Simulation summary

Compound & Space group & Case & Theory & Remark & Result & measured \\
\hline
AlB3P4 & P-43m & - & DFT (PBEsol) & - & lattice constant a 4.784 Å; density ρ 2.780 g/cc; avg. NN distance r$_{NN}$ 2.050 Å; shortest P–neighbor distance in the first coordination shell 2.025 Å; maximum first-shell bond length around phosphorus 2.228 Å & - \\
1T-titanium diselenide & - & - & DFT-LDA & - & atomic volume 19.7 Å^3/atom & volume = 21.60 Å³/atom (diffraction) \\
Mo1 S1 Se1 & #186 & - & GW (G0W0 from PBE) & doubtful & calculated min. direct gap 2.006 eV & - \\
SrPbBr4 & P4/nmm & at 8 GPa & r2SCAN+rVV10 & - & calculated VBM–CBM gap 2.26 eV & - \\
Mo1 Nb2 O8 V1 & #6 & - & DFT (PBEsol) & - & atomic volume 11.0 Å^3/atom & - \\
Pb2ZrNbO6 & P4/mmm & +2.4% uniaxial strain along [100], other dimensions held & DFT (PBEsol) & - & avg. NN distance r$_{NN}$ 2.201 Å; shortest Pb–neighbor distance in the first coordination shell 2.893 Å; maximum first-shell bond length around lead 2.962 Å & - \\
MnFeCo & P3m1 & +0.8% uniaxial strain along [11-20] & DFT (PBEsol) & - & net magnetization 0.07 μ_B/atom & - \\
H6 Mg1 Tl2 Zn1 & #225 & - & PET-OMat-S (machine-learned potential) & - & atomic volume 12.7 Å^3/atom & - \\
Bi1 Sb1 Sn1 Te4 & - & nanosheet, +1.5% biaxial strain in its plane & DFT (PBEsol) & - & strain energy 3.166 meV/atom; mean normal membrane stress (tension positive) 1.412 N/m & - \\
AuInSn & Cm & - & DFT-LDA & - & electronic density of states near the Fermi level (within about 0.2 eV) 0.391 states/eV per atom & - \\
RuNi2Si6 & P-3m1 & +3% shear strain between [11-20] and [1-100] & DFT (PBE) & - & avg. NN distance r$_{NN}$ 2.365 Å; shortest Si–neighbor distance in the first coordination shell 2.338 Å; maximum first-shell bond length around silicon 2.951 Å & - \\
Al4As3Sb & R3m & at 2 GPa & DFT (PBE) & without LO-TO splitting & highest optical phonon frequency at Γ 379 cm-1 & - \\
As2 In3 P1 & #25 & - & MACE-MPA-0 (machine-learned potential) & - & Debye temperature from elastic constants 233.2 K & - \\
ScAlO3 & R3c & - & DFT (PBE) & - & lattice constant a 5.111 Å; c-axis length 13.32 Å; density ρ 3.963 g/cc; avg. NN distance r$_{NN}$ 1.928 Å; shortest Sc–neighbor distance in the first coordination shell 2.076 Å; maximum first-shell bond length around scandium 2.209 Å & ScAlO3 (perovskite, Pnma): density = 4.28 g/cm³ \\
Sn2Ge2Se3Te & Pm & +0.75% biaxial strain in the (001) plane & rev-vdW-DF2 & - & calculated VBM–CBM gap 0.52 eV & - \\
Cu1 O2 Sn1 & #99 & - & PBE+D3(BJ) & - & electronic density of states near the Fermi level (within about 0.2 eV) 0.440 states/eV per atom; ⟨v$_{F}$⟩ 3.327 10⁵ m/s & - \\
Fe2 Tl1 & #65 & - & DFT (PBEsol) & not the ground state & atomic volume 14.8 Å^3/atom & - \\
In2 S1 Te1 & #46 & +2.4% biaxial strain in the (001) plane, other dimensions held & DFT (PBEsol) & - & strain energy 5.879 meV/atom; ⟨σ$_{∥}$⟩ (tension positive) 1.374 GPa & - \\
beta-Sn & I41/amd & - & GFN1-xTB (tight binding) & - & atomic volume 22.2 Å^3/atom & volume = 27.06 Å³/atom (298 K, diffraction) \\
Na1 Ni1 O4 Ti1 & #74 & - & PBE+U & - & maximum local spin moment 1.420 μB & - \\
Ga1 N2 Sc1 & #156 & on the lattice of InGaN2 & DFT (PBEsol) & - & electron effective mass m* 0.21 m_0 & - \\
Be1 Si1 Zr1 & #194 & -3% biaxial strain in the (11-20) plane, other dimensions held & PET-MAD-S 1.6 (machine-learned potential) & - & strain energy 28.96 meV/atom; ⟨σ$_{∥}$⟩ (tension positive) -11.33 GPa & - \\
Ba1 O6 Sr1 Zr2 & #121 & - & SevenNet-0 (machine-learned potential) & - & lowest optical phonon frequency at Γ (imaginary shown as negative) -55.89 cm-1 & - \\
Co1 Fe2 Ru1 & #123 & - & MACE-MPA-0 (machine-learned potential) & - & lowest optical phonon frequency at Γ (imaginary shown as negative) 140.3 cm-1 & - \\